Computed values

According to r2SCAN, Sc₃SnO(001) (space group #127) has a surface formation energy of 1.08 J m-2.
According to r2SCAN, Ca₂NiSi (space group #164) (nonmagnetic calculation) has a ΔH_f of -0.45 eV atom⁻¹.
At the r2SCAN+U with independent particles and HSE06's gap, where absorption reaches 1 per μm level, YBiCr₂O₈ (space group #22) (gap: HSE06, wavelength: 193, thickness: 500) (remark: by direct transitions alone, 0.04 eV above the indirect gap) shows an absorption onset (α = 1 μm⁻¹) of 1.70 eV.
At the Boltzmann equation in r2SCAN, with Co's mass set to 102.9 level, CaCo₂O₄ (space group #62) (temperature: 300, mass of: Co, mass: 102.9) shows a relative coherence contribution to the lattice thermal conductivity at room temperature (BTE, r2SCAN, one element's mass changed) of 1.04 %, a four-phonon contribution to the total scattering rate of heat-carrying phonons at room temperature with one element's mass modified (BTE, r2SCAN) of 2.9 %, a phonon mean free path at 50% cumulative lattice thermal conductivity at room temperature (BTE, r2SCAN, one element's mass changed) of 59.8 nm, a BTE-calculated LTC along the a axis at room temperature using r2SCAN with one element assigned a different mass of 17.45 W/mK, a phonon thermal conductivity along the b axis at room temperature from r²SCAN Boltzmann transport calculations with the mass of one atomic species modified of 54.27 W/mK and a κ_L along c at room temperature (r2SCAN BTE, mass of one atomic species changed) of 18.50 W/mK.
According to Boltzmann equation in r2SCAN+U+rVV10, schafarzikite-type NiSb₂O₄ has a wave-like tunneling fraction of the lattice thermal conductivity at room temperature from the Boltzmann transport equation with r2SCAN+U of 13.00 % and a mean relative phonon linewidth at room temperature (BTE, r2SCAN+U) of 2.30 %.
According to r2SCAN+rVV10, AgC2O2 (space group P21/c) has a bulk modulus of 43 GPa.
According to Meep, on PBEsol, rock-salt HfC (space group Fm-3m) (gap: HSE06, wavelength: 193, period: 100, width: 30, height: 150) has a WGP extinction ratio at 193 nm of 28.1 dB and a wire-grid transmittance T at λ = 193 nm of 28 %.
According to HSE06, LaBi₅O₉ (space group #8) (remark: or more) has a largest principal hole effective mass (HSE06) of 50 mₑ.
According to HSE06, spinel CuInSnS₄ (space group #74) has a theoretical band gap of 1.31 eV. When CuInSnS4 (alloy, Fd-3m) is measured, the band gap is 1.52 eV (UV-vis-NIR spectroscopy).
At the r2SCAN level, the (210) surface of Ca2Ge2As3P (space group C2) shows a surface formation energy of 0.55 J m-2.
At the HSE06 level, RbAuSe (space group Cmcm) shows a theoretical band gap of 2.66 eV.
At the Boltzmann equation in PET-MAD, on a structure that the potential relaxed and DFT didn't level, kesterite Cu₂ZnSnS₄ (temperature: 300) shows a relative weight of the Wigner coherence term in κ_lat at room temperature (BTE with an ML interatomic potential) of 2.30 %, a relative contribution of four-phonon processes to the scattering of heat-carrying modes at room temperature, from the Boltzmann transport equation with a machine-learned potential of 19.9 %, a phonon mean free path at 50% cumulative lattice thermal conductivity at room temperature (BTE, machine-learning potential) of 155.2 nm, a κ_L along a at room temperature (MLIP, BTE) of 6.49 W/mK, a κ_L along b at room temperature (BTE, MLIP) of 6.49 W/mK and a c-axis lattice thermal conductivity at room temperature from the Boltzmann transport equation with a machine-learned potential of 6.84 W/mK. Experimentally, it has a thermal conductivity of 4.72 W/(m K) (300 K) and a thermal conductivity of 5.1 W/(m K) (single crystal, 295 K, 3-omega method).
According to AMSET, without screening, in r2SCAN with spin-orbit coupling, Cu2BeSnTe4 (space group I-4) (temperature: 600, carriers: holes, doping: 19) has a μ_h (AMSET, 600 K) of 128 cm²/Vs, a thermoelectric power from AMSET for 10¹⁹ holes/cm³ at 600 K of 76 uV/K and a maximum p-type power factor at 600 K from AMSET of 36.6 μW/(cm K²).
At the AMSET without the carriers' screening of phonons (r2SCAN's bands fitted to HSE06's, with spin-orbit coupling) level, ZnCN₂ (space group #122) shows a μ_h (AMSET, 600 K) of 2 cm²/Vs, a maximum p-type power factor at 600 K from AMSET of 5.9 μW/(cm K²), a thermoelectric power from AMSET for 10¹⁹ holes/cm³ at 600 K of 561 uV/K, a peak p-type ZT at 600 K with an assumed lattice thermal conductivity of 0.30, a hole mobility μ_h at 600 K along the second-highest-mobility axis (AMSET) of 1 cm²/Vs and an inverse hole lifetime due to polar phonons in the impurity-free crystal at 600 K of 454.3 per ps.
According to r2SCAN, SmZn₂(031) (space group #74) has a surface formation energy of 1.22 J m-2.
At the HSE06 level, SnS2 (space group Fd-3m) shows a ΔH_f of -0.42 eV atom⁻¹. Experiment gives SnS2 (P-3m1) a formation enthalpy of -0.5783 eV/atom (298 K).
At the r2SCAN's bands fitted to HSE06's (with spin-orbit coupling) level, ScGaO₃ (space group #185) shows a HSE06+SOC band gap of the bands used of 4.99 eV.
At the r2SCAN+U level, Cu₅MgO₈ (space group #119) shows a bulk modulus of 175 GPa.
According to r2SCAN, Mn₂GaGe (space group #4) has a maximum on-site magnetic moment of 3.29 μB, a spontaneous magnetization of 0.00 T, a magnitude of the spin polarisation of the Fermi-level density of states of 0.00 % and a lowest energy among non-FM spin configurations, referenced to FM of -51 meV per magnetic atom.
At the r2SCAN level, Pr₂CdO₂ (space group #139) (remark: 4f moments left out) shows a magnetization M of 0.00 μB/atom.
At the r2SCAN level, HfO2 (space group P42/nmc) shows a theoretical density of 10.50 g/cm3 and a cohesive energy of 7.77 eV atom⁻¹. As measured, HfO2 (phase not stated) has a density of 10.01 g/cm³ and a cohesive energy of 7.815 eV per atom (heats of formation).
According to r2SCAN+rVV10, Cu₄HfTe₄ (space group #215) has a ΔH_f of -0.32 eV atom⁻¹.
According to r2SCAN+D4, Sb₈Se₃ (space group #166) has a shear modulus μ of 22 GPa and a Young's modulus of 55 GPa.
At the Boltzmann equation in r2SCAN level, Ba₃Mn₂O₈ (space group #166) (temperature: 100, grain: 150) shows an average frequency-normalised phonon linewidth at 100 K (Boltzmann transport, r2SCAN) of 1.94 % and a relative coherence contribution to the lattice thermal conductivity at 100 K (BTE, r2SCAN) of 4.46 %.